Computed values

compound & space group & expt. & functional & result \\
\hline
TaWC & P3m1 & - & r²SCAN & modulus of rigidity (G) 173 GPa; Young's modulus 434 GPa; Poisson's ratio (μ) 0.26; crystallographic density Dx 15.9 g/cm3; bulk modulus of elasticity 300 GPa; AU 0.23 \\
Ba2Sn2Sb2P & #12 & - & r2SCAN+rVV10 & modulus of rigidity (G) 15.9 GPa; Young's modulus 41.7 GPa; Poisson's ratio (μ) 0.31; crystallographic density Dx 5.67 g/cm3; bulk modulus of elasticity 36.3 GPa; AU 1.7 \\
CuMoTeO6 & P-421m & - & r2SCAN+rVV10 shifted to the HSE06 gap & long-wavelength refractive index 2.22; optical permittivity ε_opt 4.94; 589 nm refractive index 2.35; long-wavelength birefringence 0.236; birefringence Δn at 589 nm 0.324; Abbe number Vd 8.6 \\
CsMnThS3 & #63 & - & r2SCAN+rVV10 & density of electronic states at εF 0.20 per eV per atom \\
La2Au3Zn4Ga & #115 & - & r²SCAN & D(EF) with spin-orbit interaction 0.59 per eV per atom \\
BaHgI4 & #141 & - & r2SCAN+rVV10 & main component Vzz of the EFG tensor at Ba -0.62 ×10²¹ V/m²; Ba quadrupolar asymmetry parameter ηQ 0.00; size of the Ba NMR quadrupolar coupling CQ 3.52 MHz; highest Ba NQR frequency 1.76 MHz; main component Vzz of the EFG tensor at I 43.1 ×10²¹ V/m²; I quadrupolar asymmetry parameter ηQ 0.40 \\
Eu3InO & #221 & - & r2SCAN+rVV10 & interband contribution to ε2 at 0.5 eV 38; interband contribution to ε2 at 0.75 eV 17; interband contribution to ε2 at 1 eV 12; interband contribution to ε2 at 1.25 eV 10; interband contribution to ε2 at 1.5 eV 11; interband contribution to ε2 at 2 eV 13 \\
C8H10N4NiO6S2 & P-1 & volume 9.99 Å³/atom (300 K, diffraction) & r2SCAN+rVV10 & volume 10 Å^3/atom \\
AgTi2(AsO4)3 & #167 & - & r²SCAN & heat of formation -1.9 eV atom⁻¹ \\
LaAcSn6 & P4/mmm & - & r²SCAN & D(EF) with spin-orbit interaction 0.66 per eV per atom \\
CaMgAg2Al2 & #164 & - & r²SCAN & nearest-neighbour Ag–Al distance 2.60 angstrom; nearest-neighbour Mg–Ag distance 2.95 angstrom; nearest-neighbour Ca–Al distance 3.36 angstrom \\
Pu2TcH6 & #225 & - & r²SCAN & abs(m_spin) on Pu (SOC) 4.67 μB; spin contribution to the total magnetic moment with SOC 10.69 μB per formula unit \\